Simulation summary

FrAcHf2O6 [No. 31] / r2SCAN meta-GGA / magnetization M 0.00 μB per atom
Tl2Pd5Se6 [No. 166], element: Pd / r2SCAN meta-GGA / mean screening shift of the Pd 3d5/2 core level 0.50 eV
ZnAlSbSe [No. 31] / r2SCAN+rVV10 / me* 0.14 m_0
Ho6BiSbO6 [No. 8] / r2SCAN meta-GGA / G-modulus 50 GPa / Young's modulus 131 GPa
LiCoP2Se6 [No. 146] / r2SCAN+rVV10 / ΔEf -0.41 eV per atom
Sb3AsO2S4 [No. 2] / r2SCAN+D4 / ρ 4.49 g cm⁻³ / formation energy with respect to competing phases 14 meV/atom
demicheleite-(Cl) (BiSCl) / r2SCAN+rVV10 / static relative permittivity 37.4
HgIBr [No. 36] / HSE06 hybrid DFT / theoretical direct gap Eg^dir 3.12 eV; vs measured: HgIBr (alloy, Cmc21): band gap 2.7 eV (approximate absorption edge from UV-vis diffuse reflectance)